DFT results

Calculations on orthorhombic CoFe₃ (Cmmm) with PBEsol yield a cell volume per atom of 11 Å^3/atom.
Calculations on orthorhombic OSeZn₂ (Cmmm) with SevenNet-l3i5 (machine-learned potential) yield a formation energy of -0.9 eV atom⁻¹.
Calculations on TaN (I41md) with SevenNet-0 (machine-learned potential) yield a cell volume per atom of 11 Å^3/atom. Experimentally, TaN (P6/mmm) has a volume of 11.31 Å³/atom (diffraction).
Calculations on monoclinic Ge₂N₈Si₃Sn (C2) with PBEsol yield an energy of mixing ΔE_mix (reference states: GeSi₂N₄ and GeSn₂N₄, both in space group I-42d) of 57.93 meV/atom.
Calculations on trigonal GeSSe (P3m1) with PBE+D3(BJ) yield a lattice parameter a of 3.507 angstrom and a cell parameter along the c axis of 11.65 angstrom.
Calculations on trigonal Ge₂Si₃Sn (11-20) (P3m1) (d_slab = 6.0 Å, hydrogen termination) with HSE06@PBE yield a calculated direct gap Eg,dir of 2.096 eV.
With r²SCAN+D3(BJ), we obtain for a N atom occupying an O lattice site in alpha-tin monoxide (with 5% nitrogen) a D(E) averaged from about 0.4 eV below to about 0.4 eV above EF of 0.075 states/eV per atom.
With PBEsol, we obtain for rhombohedral InN₂Sc (10-10) (R-3m) (4.7 Å thick film) a WF of 3.7 eV.
Calculations on an In atom occupying a Mo lattice site in a sheet of MoS₄W (doped with 25% indium, biaxially strained in-plane by +1%) with PBEsol yield a WF of 5.5 eV.
With PBE+D3, we obtain for trigonal AlGaInP₃ (11-20) (P3m1) (4.0 Å thick film) a calculated direct gap Eg,dir of 2.071 eV.
Calculations on orthorhombic Be₃O₄Zn (010) (Amm2) (6.8 Å thick film) with PBE+D3 (remark: doubtful: it includes the strain energy of another functional's geometry) yield a surface energy per unit area of 3.7 J/m2.
Calculations on orthorhombic GaIn₃P₂Sb₂ (Fmm2) with r2SCAN (remark: doubtful: it includes the strain energy of another functional's geometry) yield a formation energy of -0.3 eV atom⁻¹.
With rev-vdW-DF2, we obtain for monoclinic MoS₅Se₂TeW₃ (Pm) an energy of mixing ΔE_mix (reference states: W₃MoS₅Se₃ and W₃MoS₅Te₃, both in space group Pm) of 1.576 meV/atom.
Calculations on monoclinic Al₃GaPSb₃ (Pm) with PET-OMAD-S (machine-learned potential) yield a formation energy of -0.2 eV atom⁻¹.
Calculations on trigonal CHfN₂Ti₂ (10-10) (P-3m1) (5.4 Å thick film) with optB88-vdW yield a WF of 3.8 eV.
With PW91, we obtain for trigonal BGaInP₃ (11-20) (P3m1) (7.5 Å thick film) (remark: doubtful: it includes the strain energy of another functional's geometry) a surface energy per unit area of 0.3 J/m2.
With PBEsol, we obtain for a neutral Sn-on-Zn antisite in CdZnSn2O6 (R3) (40-atom cell) an average outward displacement of the defect's nearest neighbors of 0.024 angstrom and a maximum host-atom displacement Δr_max of 0.165 angstrom.
Calculations on a neutral Si antisite on the Ge site in zinc blende GeSi (32-atom supercell) with PBEsol yield an average outward displacement of the defect's nearest neighbors of -0.039 angstrom and a maximum host-atom displacement Δr_max of 0.039 angstrom.
With PBEsol, we obtain for hexagonal Ce₂NiSi₃ (11-20) (P-6m2) (6.0 Å thick film) an average nearest-neighbor distance ⟨dNN⟩ of 2.496 angstrom, a film thickness t from the outermost nuclear positions of 4.138 angstrom and a shortest interatomic distance of 2.244 angstrom.
With PBE, we obtain for trigonal Al₂InN₃ (11-20) (P3m1) (6.5 Å thick film) a calculated direct gap Eg,dir of 1.223 eV.
Calculations on hexagonal Ge₃LaNb (P6₃/mmc) with SevenNet-0 (machine-learned potential) yield a compression modulus of 95 GPa.
Calculations on a neutral Li vacancy (site 2 of 2) in Li3In (I4/mmm) (32-atom cell) with r2SCAN yield an average outward displacement of the defect's nearest neighbors of -0.040 angstrom and a maximum host-atom displacement Δr_max of 0.076 angstrom.
Calculations on Pd2SiGe (P21) with revPBE yield a calculated band gap of 0.0 eV.
With PBE, we obtain for the (11-20) facet of trigonal diniobium carbide (Nb₂C) (P-3m1) (12.5 Å thick film) a D(E) averaged from about 0.2 eV below to about 0.2 eV above EF of 0.568 states/eV per atom.
With r2SCAN, we obtain for a neutral I-site vacancy in trigonal lithium iodate (LiIO₃) (P3) (30-atom supercell) a total spin magnetic moment of the cell of 1 Bohr magnetons and a largest local spin magnetic moment μ_spin of 0.088 Bohr magnetons.
With PET-OMat-S (machine-learned potential), we obtain for cubic AlCoCu (110) (F-43m) (3.9 Å thick film) a surface energy per unit area of 1.2 J/m2.
Calculations on an As atom occupying a Se lattice site (site 3 of 6) in trigonal Pt₄SSe₆Te (P3m1) (substituted fraction x = 1/24) with PBE+D3(BJ) yield a D(E) averaged from about 0.4 eV below to about 0.4 eV above EF of 0.275 states/eV per atom.
With PBEsol, we obtain for rhombohedral InO₃Sc (0001) (R-3) (19.4 Å thick film) an ionization energy of 6.1 eV.
Calculations on trigonal HfN₃Zr₂ (10-10) (P-3m1) (11.1 Å thick film) with r²SCAN+SOC yield a D(E) averaged from about 0.2 eV below to about 0.2 eV above EF of 0.334 states/eV per atom.
With RPBE, we obtain for the (110) surface of CoCu3 (P4/mmm) (7.0 Å film) a WF of 4.3 eV.
Calculations on orthorhombic AsPTa₂ (Imm2) with PET-OMat-S (machine-learned potential) yield a G_Hill of 105.6 GPa and an E_VRH of 267.4 GPa.
With r2SCAN, we obtain for hexagonal La₂Pb₃SiZn₆ (P-6m2) a calculated band gap of 0.0 eV.